| formula | symmetry | system | theory | remark | result | experiment |
|---|---|---|---|---|---|---|
| ordered GaTe0.25Se0.75 | #156 | -2.25% uniaxial strain along [1-100] | HSE06@PBE | - | calculated band gap 1.0 eV | - |
| YAH (YAlO3) | - | - | PBEsol | - | lowest optical phonon at the zone centre (negative if imaginary) 111.7 cm⁻¹; mean electronic relative permittivity 3.853; long-wavelength refractive index (mean over directions) 1.963; birefringence (extraordinary less ordinary index) -0.045 | YAlO3 (Pnma): refractive index 1.95 (298 K, Ce-activated), size of the birefringence 0.017 (single crystal, at 589 nm); YAlO3 (orthorhombic distorted perovskite (Pbnm), Pnma): electronic permittivity 3.7 (single crystal, along c, 300 K, spectroscopic ellipsometry) |
| Ag2CoFeF7 | #46 | - | PBE+U | - | lattice constant a 10.53 Å; lattice constant b 7.894 Å; lattice constant c 7.456 Å | - |
| ordered Hf0.5Ti0.5O2 | #166 | - | PBEsol | - | energy of formation -3.2 eV/atom | HfTiO4 (orthorhombic alpha-PbO2 type, disordered, Pbcn): formation enthalpy -2034 kJ/mol (powder, 298 K, oxide-melt solution calorimetry with tabulated oxide enthalpies) |
| NaSbTe2 | #156 | - | PET-OMat-S (machine-learned potential) | without LO-TO splitting | top optical phonon 185 cm-1 | - |
| CdMgZn2Se4 | #111 | +1.6% biaxial strain in the (110) plane | PBE | - | lowest optical phonon at the zone centre (negative if imaginary) 57.17 cm⁻¹ | - |
| ordered W0.5Mo0.5O3 | #25 | -0.75% uniaxial strain along [001] | PBEsol | - | calculated band gap 0.2 eV | - |
| γ-Si3N4 | - | - | PBE+D3 | doubtful: it includes the strain energy of another functional's geometry | energy relative to the P31c structure 57.58 meV/atom | - |
| SnWO5 | #107 | - | PBEsol | - | density 4.898 g/cm³; mean distance to the nearest neighbour 1.853 Å; lattice constant a 5.285 Å; lattice constant c 9.285 Å; mean distance from the Sn site to its 5 nearest neighbours 1.984 Å | - |
| MoO3 | #63 | - | GW (G₀W₀@PBE) | - | calculated smallest direct gap 1.470 eV | MoO3 (orthorhombic alpha-MoO3, Pnma): smallest direct gap 3.2 eV (nanostructure, diffuse reflectance spectroscopy) |
| In3Ga2AlP6 | P3m1 | - | PBEsol | - | transverse speed of sound in a polycrystal 3.000 km/s; elastic Debye temperature 351.2 K | - |
| Ag2SiTe3 | Cc | - | PBEsol | - | energy of formation 0.0 eV/atom | - |
| ordered Hf0.25Ti0.75O2 | #8 | - | HSE06 | - | calculated smallest direct gap 4.562 eV | - |
| Cs3GaP2 | #15 | - | PBE+D3(BJ) | doubtful | hole mass (harmonic mean over directions) 2.088 m_e | - |
| CdI2-type HfSe2 | - | - | PBE+D3(BJ) | - | density 7.669 g/cm³; mean distance to the nearest neighbour 2.669 Å; lattice constant a 3.717 Å; lattice constant c 6.087 Å; mean distance from the Se site to its 3 nearest neighbours 2.669 Å | density 7.46 g/cm³, a = 3.748 Å (CdI2 type) |
| ZrTe5 | #63 | +2% uniaxial strain along [100] | PBE+D3(BJ) | - | lattice constant a 4.052 Å; lattice constant b 14.28 Å; lattice constant c 13.48 Å; density 6.208 g/cm³; mean distance to the nearest neighbour 2.902 Å; shortest distance from Te to its first shell of neighbours 2.792 Å | ZrTe5 (Cmcm): a = 3.96, b = 14.5, c = 13.78 Å (powder X-ray diffraction, on the paper's own axes); unstrained ZrTe5 (Cmcm): density 6.079 g/cm³ (298 K, pycnometry) |
| MnFeNi2 | #47 | +1% biaxial strain in the (001) plane | AM05 | - | net moment 0.0 μB/atom | - |
| BaSrOTe | P4/mmm | - | HSE06@PBE | - | calculated smallest direct gap 2.727 eV | - |
| ilmenite NaSbO3 | - | +1% biaxial strain in the (0001) plane, other dimensions held | LDA | - | energy relative to the unstrained cell 2.443 meV/atom; mean in-plane stress, positive in tension 2.991 GPa | - |
| AgNiSb2 | #164 | - | PBE | - | energy of formation -0.1 eV/atom | - |
| CoPdSi2 | #4 | -3% biaxial strain in the (001) plane | PBEsol | - | lattice constant a 4.452 Å; lattice constant b 4.474 Å; lattice constant c 4.829 Å; density 7.651 g/cm³; mean distance to the nearest neighbour 2.350 Å; shortest distance from Pd to its first shell of neighbours 2.405 Å | - |
| AuInSeTe | #160 | - | PBE | - | density of states within about 0.2 eV of the Fermi level 0.237 states/eV per atom; mean Fermi velocity 4.250 10⁵ m/s | - |
| defect chalcopyrite CdGa2Se4 | - | -2% biaxial strain in the (001) plane | PBEsol | - | hole mass (harmonic mean over directions) 0.256 m_e; energy relative to the unstrained cell 3.020 meV/atom; mean in-plane stress, positive in tension -0.906 GPa | - |
| InAuP2 | #115 | on the lattice of InGaP2 | PBE | - | density of states within about 0.2 eV of the Fermi level 0.458 states/eV per atom; mean Fermi velocity 6.567 10⁵ m/s | - |
| cubic PbTiO3 | Pm-3m | started as Pmmm | LDA | - | volume 12 Å³/atom | PbTiO3 (P4mm): volume 12.62 Å³/atom (298 K, diffraction) |
| Sr2MnCoO6 | #123 | -0.5% biaxial strain in the (110) plane | PET-OMat-S (machine-learned potential) | - | volume 12 Å³/atom | - |
| Cs2SeBr6 | Fm-3m | - | r2SCAN+D3(BJ)-ATM | - | lowest optical phonon at the zone centre (negative if imaginary) 42.06 cm⁻¹; mean electronic relative permittivity 4.106; long-wavelength refractive index (mean over directions) 2.026; birefringence (extraordinary less ordinary index) 0.000 | - |
| TiMoAl6 | #123 | - | PET-OMat-S (machine-learned potential) | - | energy of formation -0.4 eV/atom | - |
| Hf3Al3C5 | #194 | at 5 GPa | vdW-DF-C09 | - | density of states within about 0.4 eV of the Fermi level 0.081 states/eV per atom | - |
| Pb2ZrSnO6 | #38 | at 9 GPa | PBE0@PBE | - | calculated smallest direct gap 4.674 eV | - |
| Al2B2N3Sb | #156 | at 15 GPa | PBEsol | - | calculated band gap 0.0 eV | - |
| HfZrO4 | I41/a | - | PBEsol | - | energy relative to the P21 structure 34.37 meV/atom | - |